Calculated properties

Crystal & Space group & System & experiment & Method & Remark & Result \\
\hline
Al$_{3}$Ga$_{2}$InAs$_{6}$ & #156 & +3% biaxial strain in the (0001) plane & - & HSE06 & without LO-TO splitting & highest Γ-point phonon frequency 374 cm^-1 \\
ordered Mg$_{0.2}$Zn$_{0.8}$Se$_{0.8}$Te$_{0.2}$ & #44 & - & - & PET-MAD-S 1.6 (machine-learned potential) & - & formation energy -0.92 eV atom⁻¹ \\
Na3Sr3AsSb2 & P-62m & at 6 GPa & - & r2SCAN & - & static relative permittivity 12.5 \\
AuNb$_{3}$Ta & #65 & - & - & r2SCAN & - & average DOS within approximately ±0.4 eV of the Fermi level 0.921 states/eV per atom; frequency of the highest optical mode at Γ in the computed cell 224.1 cm^-1; mixing energy relative to Ta$_{4}$Au and Nb$_{4}$Au in the Fmmm structure -10.37 meV per atom \\
GaHg$_{2}$NaS$_{4}$ & #121 & - & - & PET-OMat-S (machine-learned potential) & - & formation energy -0.54 eV atom⁻¹ \\
HfFe$_{4}$Si$_{3}$ & #123 & - & - & LDA & - & formation energy -0.68 eV atom⁻¹ \\
Sc$_{2}$Te$_{2}$Se & #9 & +4.5% shear strain between [010] and [001] & - & DSH & - & calculated VBM–CBM gap 1.34 eV \\
Ca6PtO8 & Fm-3m & - & - & PBEsol & - & formation energy -2.60 eV atom⁻¹ \\
GaIn$_{5}$As$_{2}$P$_{2}$Sb$_{2}$ & #5 & - & - & LDA & - & calculated VBM–CBM gap 0.00 eV \\
Ir$_{2}$Ti$_{2}$Ca & #139 & at 2.5 GPa & - & PBEsol & - & calculated VBM–CBM gap 0.00 eV \\
Cu$_{3}$KSSe & #156 & - & - & r2SCAN & - & density ρ 3.875 g cm⁻³; mean nearest-neighbour (NN) spacing 2.379 Å; unit-cell parameter a 5.178 Å; lattice parameter c 6.288 Å; average nearest-neighbor distance at the 6-coordinate K site 3.341 Å \\
Ni$_{2}$PtRu$_{3}$W$_{2}$ & #69 & - & - & PET-OMat-S (machine-learned potential) & - & formation energy -0.06 eV atom⁻¹ \\
CdZnHg2STe3 & Amm2 & -1.6% biaxial strain in the (001) plane & - & Stillinger-Weber (force field) & - & average volume per atom 29.6 Å3/atom \\
RbI$_{2}$ & #12 & - & - & PBEsol & - & density ρ 3.940 g cm⁻³; mean nearest-neighbour (NN) spacing 3.241 Å; unit-cell parameter a 6.899 Å; length of lattice vector b 6.894 Å; lattice parameter c 12.47 Å; angle β between the conventional lattice vectors a and c 105.4 ° \\
Cu$_{4}$Ti$_{3}$Ge$_{2}$ & #189 & - & - & optB88-vdW & - & average DOS within approximately ±0.2 eV of the Fermi level 0.535 states/eV per atom \\
Mn$_{2}$SrP$_{2}$ & #164 & - & - & HSE06 & doubtful: it relaxed to a cell whose proportions differ from the given one's by over 8% & average volume per atom 22.6 Å3/atom \\
TiSiC$_{2}$ & #156 & at 9 GPa & - & r2SCAN & - & lowest zone-center optical phonon frequency (negative if imaginary) 212.6 cm^-1; orientation-averaged phonon thermal conductivity at 300 K 105.4 W/(m·K); lattice thermal conductivity κ$_{⊥}$ (normal to c) at 300 K 123.9 W/(m·K); c-axis phonon thermal conductivity κ$_{ph}$ at T = 300 K 68.31 W/(m·K); isotopically pure lattice thermal conductivity κ$_{pure}$ at 300 K, averaged over x, y and z 113.5 W/(m·K) \\
GaCoRuTi & #216 & - & - & BEEF-vdW & - & lowest zone-center optical phonon frequency (negative if imaginary) 218.8 cm^-1 \\
tetragonal SrC$_{2}$ & - & +1.2% biaxial strain in the (110) plane & - & TASK & - & calculated VBM–CBM gap 2.65 eV \\
Bi$_{3}$Ba$_{2}$ & #71 & -2% biaxial strain in the (001) plane & - & MACE-MPA-0 (machine-learned potential) & - & lowest zone-center optical phonon frequency (negative if imaginary) 36.91 cm^-1 \\
Fr2CuAgTiSe4 & C222 & - & - & HSE06 & - & average volume per atom 30.9 Å3/atom \\
Co$_{2}$TaB$_{2}$ & #139 & -2.25% biaxial strain in the (110) plane, other dimensions held & - & HSE06 & - & calculated VBM–CBM gap 0.00 eV \\
La$_{2}$P & #141 & - & - & MACE-MPA-0 (machine-learned potential) & without LO-TO splitting & highest Γ-point phonon frequency 232 cm^-1 \\
ScInSe2 & P63/mmc & +2% biaxial strain in the (0001) plane & - & r2SCAN & without LO-TO splitting & highest Γ-point phonon frequency 281 cm^-1 \\
CoMoP & #189 & - & - & MACE-MPA-0 (machine-learned potential) & - & bulk modulus 294 GPa \\
Al$_{2}$NiMo & #123 & - & - & optB88-vdW & - & average DOS within approximately ±0.2 eV of the Fermi level 0.625 states/eV per atom; ⟨v$_{F}$⟩ 2.502 10⁵ m/s \\
InY$_{3}$ & #123 & - & - & LDA (VWN) & - & average DOS within approximately ±0.2 eV of the Fermi level 1.239 states/eV per atom; ⟨v$_{F}$⟩ 2.204 10⁵ m/s \\
Al2In3P4Sb & R3m & - & - & LDA & - & average DOS within approximately ±0.2 eV of the Fermi level 0.077 states/eV per atom \\
AlFe$_{3}$ & #225 & +1% biaxial strain in the (001) plane & unstrained AlFe3 (Fm-3m): saturation moment per atom = 1.3 μB & TASK & - & magnetization M 1.95 μB per atom \\
ScSe & #194 & - & ScSe (Fm-3m): volume = 20.09 Å³/atom (diffraction) & vdW-DF-C09 & - & average volume per atom 20.1 Å3/atom \\
NaLi3Zn2Ge2Se8 & P1 & - & - & r2SCAN & doubtful & electron band mass 1.12 m_e \\
PdNiCo$_{4}$Sc$_{6}$ & #139 & - & - & HSE12 & - & average DOS within approximately ±0.4 eV of the Fermi level 0.328 states/eV per atom; spin polarization around the Fermi energy 35.15 %; highest spin magnetic moment among all atomic sites 1.603 μ_B \\